First-principles data

rhombohedral InCuSi2O6 [R32] by HISS (remark: doubtful) → calculated VBM–CBM gap 2.61 eV
cubic Co2W [Fd-3m], cell parameters taken from TaCo2 by r²SCAN+rVV10 → calculated VBM–CBM gap 0.00 eV
CuAu-ordered AlGaN2 [P-4m2], sheared by +3.38% between the [100] and [001] axes by HSE06 → calculated VBM–CBM gap 4.14 eV
orthorhombic MoMn3 [Immm] by PBEsol+DMFT → calculated VBM–CBM gap 0.00 eV
wurtzite BeTe [P6_3mc] by PBEsol+D3(BJ)+SOC → calculated VBM–CBM gap 1.81 eV; vs experimental value: BeTe (F-43m): band gap 2.8 eV (indirect)
monoclinic HgMgTeSe [Cm] by mTASK → calculated VBM–CBM gap 1.71 eV
rhombohedral Al3GaBAs5 [R3m], (0001) biaxial strain, ε = -1.5% by HSE06 → calculated VBM–CBM gap 1.08 eV
trigonal MnW2Se4Te2 [P3m1] by HSE06 (remark: not the ground state) → calculated VBM–CBM gap 0.00 eV
tetragonal Zn3CaGe [P4mm] by PBEsol → calculated VBM–CBM gap 0.00 eV
hexagonal HgMg3O4 [P-6m2] by revPBE0 → calculated VBM–CBM gap 1.81 eV
tetragonal In4ScN5 [I-4m2] by B3PW91 → calculated VBM–CBM gap 1.47 eV
tetragonal ZnBe2MgS4 [P-42m] by GW (G0W0 from HSE06) → calculated VBM–CBM gap 4.94 eV
Fr2MoOCl5 [I4mm] by HSE06 → calculated VBM–CBM gap 2.73 eV
orthorhombic Ni4TiZrSi4 [Cmmm] by LDA → calculated VBM–CBM gap 0.00 eV
In5N2PAs2 [Cm] by HSE06 → calculated VBM–CBM gap 0.00 eV
trigonal InLiCs2F6 [P-3m1] by DSH → calculated VBM–CBM gap 11.56 eV
orthorhombic WP, -2% uniaxial deformation along [100] by LDA → calculated VBM–CBM gap 0.00 eV; vs experimental value: unstrained WP (B31, Pnma): band gap 0 eV (a metal, no gap)
tetragonal Al2ScN3 [I-4m2], at 10 GPa by rSCAN → calculated VBM–CBM gap 2.85 eV
InAl4P5 [R3m] by HSE06 → calculated VBM–CBM gap 1.80 eV
tetragonal Cu3Ti2Mg [P4/mmm], cell parameters taken from MgTi2Pd3 by r²SCAN+D3(BJ) → calculated VBM–CBM gap 0.00 eV
tetragonal Pd2La2PAsO2 [P4mm] by optPBE-vdW → calculated VBM–CBM gap 0.00 eV
trigonal Ga3InTe3S [P3m1], at 0.5 GPa by DD-PBE0 → calculated VBM–CBM gap 1.12 eV
monoclinic Ga2SbAs [Cm] by TPSSh → calculated VBM–CBM gap 0.37 eV; vs experimental value: GaAs0.5Sb0.5 (alloy, F-43m): band gap 0.81 eV
Nb2Ru [P-3m1], at 4 GPa by r²SCAN → calculated VBM–CBM gap 0.00 eV
rhombohedral HfY2MgO6 [R-3] by HSEsol → calculated VBM–CBM gap 6.15 eV
trigonal AlLiSe2 [P-3m1] by HSE06 → calculated VBM–CBM gap 2.64 eV; vs experimental value: AlLiSe2 (Pna21): band gap 3.6 eV (powder, optical band gap)
rhombohedral B5P2As2Sb [R3m] by HSE06 → calculated VBM–CBM gap 0.96 eV
monoclinic Bi4Te4SeS [P2/m] by HISS → calculated VBM–CBM gap 0.89 eV
orthorhombic HgZnAu4Cd2Ba2 [C222] by HISS → calculated VBM–CBM gap 0.00 eV
tetragonal AlScN2 [P4/mmm], under biaxial strain of +2.4% in the (001) plane, other dimensions fixed by HSE06 → calculated VBM–CBM gap 1.92 eV
orthorhombic Ge [Cmcm] by HSE06 → calculated VBM–CBM gap 0.77 eV
monoclinic BaHCl2 [P2/m] by DD-r²SCANH → calculated VBM–CBM gap 8.57 eV